Computed values

tetragonal Fe2PdPt (space group I-4m2, #119)
functional: BEEF-vdW
volume: 14 Å³/atom

orthorhombic TaNb5As2P4 (space group Imm2, #44), (001) in-plane biaxial strain of -1%
functional: r²SCAN
volume: 16 Å³/atom

rhombohedral HgCd3STe3 (space group R3m, #160)
functional: PET-OMAD-S+D3(BJ) (machine-learned potential)
volume: 31 Å³/atom

zincblende BP
functional: BLYP
volume: 12 Å³/atom
experiment: volume = 11.68 Å³/atom (diffraction)

rhombohedral Li2CuRh3S6 (space group R-3, #148)
functional: rMS-RPBEl
volume: 16 Å³/atom

InSbTe2 (space group Cm)
functional: N12-SX
volume: 34 Å³/atom

rhombohedral YTaC2 (space group R-3m, #166)
functional: TM
volume: 13 Å³/atom

Y2Se3 (space group Fddd)
functional: SOGGA11
volume: 30 Å³/atom